We ran SevenNet-l3i5 (machine-learned potential) on TaV$_{2}$N$_{3}$ (tantalum vanadium nitride) (P$\bar{3}$m1, #164) and found that its formation energy is -0.99 eV/atom.

We ran GGA-PBEsol on CdGeAs4P2 (P-6m2) (at 3 GPa) and found that its cell length a is 3.559 Å, its cell length c is 13.18 Å, its density ρ is 6.277 g/cm^3 and its average nearest-neighbour interatomic distance is 2.575 Å.

When a nanosheet of WMoSTe$_{3}$ is calculated with LDA (remark: doubtful), the electron affinity (EA) is 3.68 eV.

We ran GGA-PBE on magnesium metastannate (R32, #155) and found that its lowest optical-branch frequency at the BZ center (negative for an imaginary mode) is 185.8 cm^-1.

We ran PET-MAD-S 1.6 (machine-learned potential) on InPb$_{2}$VO$_{6}$ (indium lead vanadium oxide) (Amm2, #38) and found that its cell volume per atom is 14.3 A^3/atom.

We ran GGA-PBEsol on HfNbTi$_{2}$O$_{8}$ (hafnium niobium titanium oxide) (P422, #89) ((100) plane strained biaxially by -0.8%) and found that its cell length c is 4.799 Å.

When B2 MgAg ((111) plane strained biaxially by +0.75%) is calculated with SevenNet-0 (machine-learned potential), the lowest optical-branch frequency at the BZ center (negative for an imaginary mode) is 166.6 cm^-1.

We ran HSE06 on KVH$_{3}$ (potassium vanadium hydride) (Pm$\bar{3}$m, #221) and found that its net magnetic moment μ is 0.00 Bohr magnetons per atom.

When PbSb2O6-type strontium metaantimonate ((0001) plane strained biaxially by -1.2%) is calculated with GGA-PBE, the cell length a is 5.289 Å, the cell length c is 5.525 Å, the density ρ is 5.299 g/cm^3, the average nearest-neighbour interatomic distance is 2.075 Å, the shortest Sb–neighbor distance in the first coordination shell is 2.013 Å and the d$_{max}$ from Sb to its first coordination shell is 2.013 Å. When unstrained SrSb2O6 (P-31m) is measured, a = 5.272, c = 5.366 Å.

When SnGeSi$_{2}$Se$_{8}$ (Pmmm, #47) is calculated with MACE-MPA-0 (machine-learned potential) (remark: without LO-TO splitting), the highest optical phonon frequency at Γ is 262 cm^-1.

When ZrTa$_{2}$TiSi$_{4}$ (zirconium tantalum titanium silicide) (Pmm2, #25) (under uniaxial strain of -0.75% in the [010] direction) is calculated with GGA-PBE, the cell volume per atom is 16.2 A^3/atom.

When Ti$_{2}$CN (Cmmm, #65) is calculated with PET-OMat-S (machine-learned potential), the cell volume per atom is 9.9 A^3/atom.

When Li$_{2}$SrTa$_{2}$S$_{7}$ (lithium strontium tantalum sulfide) (I4/mmm, #139) is calculated with GGA-PBE (remark: without LO-TO splitting), the highest optical phonon frequency at Γ is 388 cm^-1.

We ran GGA-PBE on ZrTi$_{3}$Si$_{2}$Ge$_{2}$ (Pm, #6) (at 4 GPa) and found that its cell volume per atom is 15.9 A^3/atom.

When W2MoSi6 (C222) (+1.5% uniaxial strain along [100]) is calculated with PET-OMAD-S (machine-learned potential), the strain energy is 3.100 meV per atom and the uniaxial stress (+ tensile, − compressive) is 4.917 GPa.

We ran r²SCAN on rock-salt yttrium antimonide and found that its cell length a is 6.212 Å, its density ρ is 5.837 g/cm^3, its average nearest-neighbour interatomic distance is 3.106 Å and its minimum Y–neighbor distance d$_{min}$ is 3.106 Å. Experimentally, it has a = 6.165 Å (diffraction) and a density of 5.97 g/cm³ (cubic).

We ran GGA-PBEsol on Cd2SeTe (R3m) (+1.5% biaxial strain in the (0001) plane) and found that its calculated bandgap energy is 0.21 eV.

We ran PET-MAD-S 1.6 (machine-learned potential) on Cu$_{2}$GaAlTe$_{4}$ (copper gallium aluminum telluride) (I$\bar{4}$, #82) (remark: without LO-TO splitting) and found that its highest optical phonon frequency at Γ is 296 cm^-1.

When LaCo$_{2}$B$_{2}$ (lanthanum cobalt boride) (I4/mmm, #139) is calculated with PET-OMat-S (machine-learned potential), the cell volume per atom is 13.2 A^3/atom.

We ran HSE03 on a nanosheet of ZrSeTe (remark: doubtful: this k-mesh is coarse for a metal) and found that its vacuum work function is 4.79 eV.

When GeC (Fm-3m) (on the lattice of SiC) is calculated with GGA-PBE, the bulk modulus B is 427 GPa.

We ran MACE-MPA-0 (machine-learned potential) on Al4PSb2As (Pm) and found that its θ$_{D}$ from elastic constants is 323.1 K.

When yttrium tantalate (C2/m, #12) is calculated with AM05, the cell volume per atom is 15.1 A^3/atom. Experiment gives YTaO4 (P2/c) a volume of 12.22 Å³/atom (diffraction).

We ran GLLB-SC on ScTaCl$_{8}$ (scandium tantalum chloride) (P2, #3) ([010]–[100] shear strain: +2.25%) and found that its CBM effective mass is 3.26 m₀.

We ran r²SCAN on B2 ScIr (Pm-3m) (remark: without LO-TO splitting) and found that its highest optical phonon frequency at Γ is 214 cm^-1.

We ran GGA-PBE on the Zr-W-Bi compound Zr$_{3}$W$_{3}$Bi$_{2}$ (R32, #155) and found that its cell volume per atom is 20.1 A^3/atom.

We ran GFN1-xTB (tight binding) on In$_{5}$BN$_{6}$ (Cm, #8) (remark: without LO-TO splitting) and found that its highest optical phonon frequency at Γ is 686 cm^-1.

We ran mBJ on LuInScAlO$_{6}$ (R3, #146) (remark: doubtful) and found that its harmonic average of the effective mass of holes over crystal directions is 3.149 m₀.

When Mg$_{4}$Ta$_{2}$Se$_{9}$ (magnesium tantalum selenide) (P$\bar{3}$c1, #165) is calculated with MACE-MPA-0 (machine-learned potential), the cell volume per atom is 23.7 A^3/atom.

We ran GGA-PBEsol on rock-salt chromium nitride (remark: not the ground state) and found that its cell volume per atom is 8.3 A^3/atom. Measurements on it find a volume of 8.92 Å³/atom (diffraction).

When InGa7Se8 (P3m1) (+1.2% shear strain between [1-100] and [0001]) is calculated with PBE+D3, the calculated bandgap energy is 0.82 eV.

We ran GGA-PBEsol on HfTiN$_{2}$ (hafnium titanium nitride) (P4/mmm, #123) (+2% (001) biaxial strain, out-of-plane dimension fixed) and found that its average nearest-neighbour interatomic distance is 2.181 Å, its shortest Hf–neighbor distance in the first coordination shell is 2.181 Å and its d$_{max}$ from Hf to its first coordination shell is 2.233 Å.